Calculated properties

crystal, symmetry, system, functional, remark, formation energy from the elements [eV/atom], experiment
tetragonal LaPt4Al2, "I4/mmm, #139", -, r²SCAN, -, -1.04, -
tetragonal NiAg6, "I4/mmm, #139", -, r2SCAN+rVV10, doubtful: it includes the strain energy of another functional's geometry, 0.10, -
tetragonal BaMnAl6, "P4/mmm, #123", -, MACE-MPA-0 (machine-learned potential), -, -0.14, -
orthorhombic Y6AgIn5, "Cmmm, #65", -, MS1, doubtful: it includes the strain energy of another functional's geometry, -0.59, -
Ti2Ir3CuSi4, P-4m2, -, optB86b-vdW, -, -0.58, -
orthorhombic Ga2AlAsP2, "C222_1, #20", -, r²SCAN, -, -0.56, -
Pt3CuNi4, Pmm2, -, MACE-MPA-0 (machine-learned potential), -, -0.05, -
Ca2Ir4ZnPb3, P-4m2, -, BLYP, doubtful: it includes the strain energy of another functional's geometry, -0.07, -
CdSn2Se3, Immm, -, SOGGA, -, -0.44, -
Na5CuAs2, R-3m, -, LDA, doubtful: it includes the strain energy of another functional's geometry, -0.36, -
Pt3TeS3Se2, P3m1, -, r2SCAN+D3(BJ), -, -0.43, -
hexagonal YSiGe, "P6_3/mmc, #194", -, r²SCAN, -, -0.52, -
monoclinic Ag7Bi3, "C2/m, #12", -, r²SCAN, -, 0.12, -
trigonal ZnSiSe, "P3m1, #156", -, RPA@r2SCAN, -, 0.09, -
tetragonal Ti2FeIr2CuGa2, "I-4, #82", -, LDA, doubtful: it includes the strain energy of another functional's geometry, -0.58, -
Mo4Se3, R-3m, -, rSCAN, doubtful: it includes the strain energy of another functional's geometry, 0.08, -
monoclinic Na5HF4, "C2/m, #12", -, PET-MAD-S 1.6 (machine-learned potential), -, -2.43, -
orthorhombic Tl2Ga2Se3S, "Fmm2, #42", -, mBEEF, doubtful: it includes the strain energy of another functional's geometry, -0.59, -
cubic CaTiPb2O6, "F-43m, #216", -, HSE06, -, -1.97, -
orthorhombic Ti3Nb3Ir2, "Pmm2, #25", -, PBEsol, -, -0.54, -
monoclinic BaTi2O5, "C2/m, #12", -, r²SCAN, -, -3.43, -
cubic perovskite CsMgF3, -, initial space group: Pm-3m, PBEsol, -, -3.21, -
TiPtO4, Cmmm, -, HSE06+D3(BJ), doubtful: it includes the strain energy of another functional's geometry, -1.84, -
orthorhombic LaYMn4Si4, "Cmmm, #65", -, PET-OMat-S (machine-learned potential), -, -0.60, -
orthorhombic YGa, "Cmcm, #63", -, optB88-vdW, -, -0.70, "formation enthalpy = -140 kJ/mol (powder, high-temperature direct synthesis calorimetry)"
trigonal BaMoBiO6, "P312, #149", -, WC, doubtful: it includes the strain energy of another functional's geometry, -1.95, -
monoclinic C10H10Br4N2Pt, "C2/m, #12", -, rVV10, -, -0.24, -
tetragonal La2Pt4Al3Si, "P-4m2, #115", -, r²SCAN, -, -1.20, -
trigonal MgHgZn4Te6, "P3m1, #156", -, LDA+SOC, doubtful: it includes the strain energy of another functional's geometry, -0.37, -
trigonal ZnMg5Se4Te2, "P3m1, #156", -, PET-OMat-S (machine-learned potential), -, -1.01, -
cubic MgScCuZn, "P-43m, #215", -, LDA, doubtful: it includes the strain energy of another functional's geometry, -0.20, -
trigonal Tl2LiCrH6, "P-3m1, #164", -, MS2, -, 0.05, -